crystal & space group & case & functional & remark & result & measured \\
\hline
calcium lanthanum lithium germanide (CaLaLi$_{4}$Ge$_{4}$) & #12 & - & r2SCAN meta-GGA & - & mean density of states in a window of roughly ±0.2 eV centred on E$_{F}$ 0.288 states/eV per atom & - \\
barium sulfide (BaS) & #194 & started as NiAs type & DFT (PBEsol) & - & calculated electronic band gap 2.2 eV & BaS (Fm-3m): band gap 4.0 eV \\
L12 TaRh3 & Pm-3m & - & MACE-MPA-0 (machine-learned potential) & - & longitudinal sound speed in the polycrystalline material 5.950 km/s; polycrystalline transverse sound velocity 3.323 km/s; Debye temperature Θ$_{D}$ from the average sound velocity 448.0 K & - \\
trigonal Te & - & +2% biaxial strain in the (0001) plane & r2SCAN+D4 & - & calculated electronic band gap 0.5 eV & unstrained Te (P3121): band gap 0.34 eV (300 K) \\
titanium indium nitride (Ti$_{3}$InN$_{4}$) & #221 & - & PET-OMAD-S (machine-learned potential) & - & min. optical phonon freq. at Γ (imag. as negative) 154.8 cm^-1 & - \\
lithium scandium sulfide (LiScS$_{2}$) & #156 & +0.5% biaxial strain in the (0001) plane & CHGNet 0.3.0+D3(BJ) (machine-learned potential) & - & volume 20 Å^3/atom & - \\
copper indium scandium oxide (Cu$_{2}$InScO$_{4}$) & #10 & - & LDA+U & - & calculated minimum vertical band gap 1.737 eV & - \\
strontium lead zirconium oxide (SrPbZr$_{2}$O$_{6}$) & #25 & - & MACE-MPA-0 (machine-learned potential) & without LO-TO splitting & top zone-centre optical mode 719 cm^-1 & - \\
scandium lutetium aluminum oxide (ScLuAl$_{2}$O$_{6}$) & #164 & - & AM05 & - & calculated electronic band gap 3.8 eV & - \\
AlBNAs & #187 & - & PET-MAD-S 1.6+D3(BJ) (machine-learned potential) & - & ΔE$_{f}$ -0.3 eV atom⁻¹ & - \\
scandium iron silicide (ScFeSi$_{3}$) & #65 & - & DFT (PBE) & - & ΔE$_{f}$ -0.5 eV atom⁻¹ & - \\
antiperovskite Co$_{3}$InN & - & spins ferromagnetic & r2SCAN meta-GGA & - & net spin moment 0.6 μ_B/atom & - \\
tungsten titanium vanadium silicide (WTi$_{2}$VSi$_{4}$) & #25 & -1.5% biaxial strain in the (001) plane & DFT (PBEsol) & - & mean density of states in a window of roughly ±0.2 eV centred on E$_{F}$ 0.569 states/eV per atom & - \\
molybdenum indium telluride (Mo$_{3}$InTe$_{3}$) & #176 & +1.5% biaxial strain in the (0001) plane & PET-OMAD-S (machine-learned potential) & - & volume 25 Å^3/atom & - \\
manganese sulfide (MnS) & #166 & - & revPBE & - & net spin moment 0.0 μ_B/atom & - \\
Zr$_{6}$CN$_{5}$ & #12 & - & optB88-vdW & doubtful: it includes the strain energy of another functional's geometry & ΔE$_{f}$ -2.0 eV atom⁻¹ & - \\
GaB$_{2}$As$_{3}$ & #44 & - & revPBE & - & calculated minimum vertical band gap 1.068 eV & - \\
SnPtS2Se2 & C2/m & - & vdW-DF-C09 & - & mean density of states in a window of roughly ±0.2 eV centred on E$_{F}$ 0.071 states/eV per atom & - \\
Pd-Ni-Al compound PdNi$_{9}$Al$_{2}$ & #123 & -1% biaxial strain in the (001) plane & DFT (PBE) & - & mean density of states in a window of roughly ±0.4 eV centred on E$_{F}$ 1.124 states/eV per atom; spin polarisation in the vicinity of the Fermi level -32.09 %; highest spin magnetic moment among all atomic sites 0.476 Bohr magnetons; strain energy 1.645 meV atom⁻¹; mean in-plane stress σ$_{∥}$ (positive = tensile) -2.194 GPa & - \\
B$_{2}$NP & #164 & - & DFT-LDA & - & volume 8 Å^3/atom & - \\
In$_{6}$PAs$_{3}$Sb$_{2}$ & #156 & +1.2% biaxial strain in the (0001) plane & DFT (PBEsol) & - & mean density of states in a window of roughly ±0.4 eV centred on E$_{F}$ 0.500 states/eV per atom & - \\
cubic BaPbO$_{3}$ & - & - & MACE-MPA-0 (machine-learned potential) & - & volume 16 Å^3/atom & BaPbO3 (C2/m): volume 15.47 Å³/atom (diffraction) \\
ordered Y$_{3}$Sc$_{0.5}$In$_{0.5}$N$_{4}$ & #12 & - & r2SCAN meta-GGA & - & volume 14 Å^3/atom & - \\
Mn-Co-Pd-Pt compound MnCoPd$_{3}$Pt$_{3}$ & #25 & - & PW91 & - & net spin moment 1.0 μ_B/atom & - \\